1. Cs2GeCl3I3 in R3m, +0.75% uniaxial strain along [0001]: DFT (PBE) volume 41.4 Å³ per atom
2. tetragonal NbP in I4_1md, (001)-plane biaxial strain: +1%: DFT (PBEsol) energy relative to the unstrained cell 3.257 meV/atom, mean in-plane stress, positive in tension 3.696 GPa
3. rhombohedral ordered AlP0.5As0.5 in R3m, (0001)-plane biaxial strain: +2.4%: GFN1-xTB (tight binding) energy relative to the unstrained cell 10.55 meV/atom, mean in-plane stress, positive in tension 3.149 GPa
4. CdPbO2, 2D slab, biaxial in-plane strain ε = +2%: rev-vdW-DF2 (remark: doubtful) ionization potential 4.13 eV
5. cubic Cu2NiPb in Fm-3m: r2SCAN+rVV10 density of states within about 0.2 eV of the Fermi level 0.439 states/eV per atom, mean Fermi velocity 7.037 10⁵ m/s
6. trigonal Ga2AlN3 in P3m1, pressurized to 9 GPa: GLLB-SC mean electron effective mass 0.27 electron masses
7. orthorhombic Nb2O5 in Pmmn, cell parameters taken from V2O5: PBE+D3(BJ) mean distance to the nearest neighbour 1.814 Å, mean distance from the Nb site to its 5 nearest neighbours 1.918 Å
8. SbNbC2, 2D slab, in-plane uniaxial ε = -2.4%, ⊥ shortest lattice translation: PBE+SOC (remark: doubtful) electron affinity 5.12 eV
9. wurtzite CdS in P63mc: DFT (PBEsol) elastic constant C33 95.55 GPa, elastic constant C44 15.01 GPa, Poisson's ratio (Hill average) 0.371, longitudinal speed of sound in a polycrystal 4.187 km/s, transverse speed of sound in a polycrystal 1.893 km/s, elastic Debye temperature 217.9 K [experiment: C33 = 91.83 GPa (B4 (α-ZnS type), 300 K), C44 = 15 GPa (wurtzite, 300 K), Poisson's ratio = 0.364 (isotropic average of measured elastic constants), longitudinal speed of sound = 4.5 km/s (single crystal, 300 K, piezoelectrically active mode), transverse speed of sound = 1800 m/s (hexagonal, point group 6mm, single crystal, shear mode), Debye temperature = 219 K (wurtzite, 0 K)]
10. tetragonal ZrOS in P4/nmm, -3% uniaxial strain along [110], other dimensions held: PET-OMAD-S (machine-learned potential) lowest optical phonon at the zone centre (negative if imaginary) 165.0 cm⁻¹
11. monoclinic HfGe2Si3N8 in Pm, (100)-plane biaxial strain: +1.6%: DFT (PBEsol) energy relative to the unstrained cell 5.329 meV/atom, mean in-plane stress, positive in tension 4.283 GPa
12. CsCl-type FeCo: DFT-LDA elastic constant C12 211.6 GPa, elastic constant C44 155.6 GPa, largest spin moment on one atom 2.586 μB, Poisson's ratio (Hill average) 0.319, longitudinal speed of sound in a polycrystal 6.514 km/s, transverse speed of sound in a polycrystal 3.355 km/s [experiment: ordered moment = 2.9 μB (for Fe, ordered alloy, neutron diffraction and magnetometer)]
13. pyrophanite (MnTiO3), +2% [0001] uniaxial strain, lateral dimensions fixed: PW91 largest spin moment on one atom 4.240 μB [experiment: unstrained MnTiO3 (R-3): ordered moment = 4.55 μB (for Mn, at 4.2 K, by neutron diffraction)]
14. Pb2LuNbO6 in Fm-3m: PBE0 computed smallest direct gap 4.538 eV
15. monoclinic ordered Sn0.125Si0.875 in Cm, +3% strain applied along the [100] axis: DFT (PBEsol) energy relative to the unstrained cell 7.825 meV/atom, uniaxial stress, positive in tension 3.893 GPa
16. In3PAs2 in P3m1, -1.5% biaxial strain in the (0001) plane: GFN1-xTB (tight binding) energy relative to the unstrained cell 3.552 meV/atom, mean in-plane stress, positive in tension -1.394 GPa
17. hexagonal ScTe in P6_3/mmc, +1.5% strain applied along the [11-20] axis: PET-OMAD-S (machine-learned potential) volume 24.4 Å³ per atom [experiment: unstrained ScTe (P63/mmc): volume = 24.71 Å³/atom (293 K, diffraction)]
18. orthorhombic TaW in Cmmm, (001)-plane biaxial strain: +2.4%: PET-OMat-S (machine-learned potential) energy relative to the unstrained cell 17.20 meV/atom, mean in-plane stress, positive in tension 6.710 GPa
19. half-Heusler ZrCoSb: HSEsol computed band gap 1.56 eV
20. TaVS2 in R-3m: TPSS (remark: doubtful) net magnetic moment 0.22 μB per atom
21. Ge2SSe, sheet, -1% biaxial strain in its plane: DFT (PBEsol) mean distance to the nearest neighbour 2.442 Å, height between the outermost atoms 2.497 Å, shortest distance from Ge to its first shell of neighbours 2.367 Å
22. cubic InTe in Fm-3m: DFT (r2SCAN) density of states within about 0.2 eV of the Fermi level 0.469 states/eV per atom
23. orthorhombic Ge2CO6 in C222, pressurized to 2.5 GPa: DFT (PBE) (remark: doubtful) hole mass (harmonic mean over directions) 3.263 m_e
24. monoclinic Sc2Cd3SnO8 in Cm, +2% strain applied along the [001] axis: DFT (r2SCAN) hole mass (harmonic mean over directions) 3.812 m_e, energy relative to the unstrained cell 1.612 meV/atom, uniaxial stress, positive in tension 2.034 GPa
25. rhombohedral MnPSe3 in R-3: hybrid DFT (HSE06) computed smallest direct gap 2.200 eV, largest spin moment on one atom 4.452 μB [experiment: band gap = 2.29 eV (295 K, optical transmission), ordered moment = 4.666 μB (layered rhombohedral, powder, for Mn, 15 K, neutron magnetic PDF)]
26. monoclinic Zr2TiPdSi4 in Pm: SCAN density of states within about 0.2 eV of the Fermi level 0.485 states/eV per atom
27. GaAlS3 in C2/m: SevenNet-0 (machine-learned potential) lowest optical phonon at the zone centre (negative if imaginary) 32.30 cm⁻¹
28. monoclinic ordered Sn0.5Si0.5O2 in C2: DFT (PBE) hole mass (harmonic mean over directions) 2.040 m_e
29. monoclinic SnZrSiO6 in P2: SevenNet-l3i5 (machine-learned potential) formation energy -2.38 eV per atom
30. hexagonal CoSi in P6_3/mmc: DFT (PBEsol) (remark: doubtful) mean Fermi velocity 3.420 10⁵ m/s
31. MgZnSe2 in P3m1: PET-OMat-S (machine-learned potential) formation energy -0.97 eV per atom
32. rhombohedral Hf2Zr2C3N in R-3m: DFT (r2SCAN) formation energy -1.38 eV per atom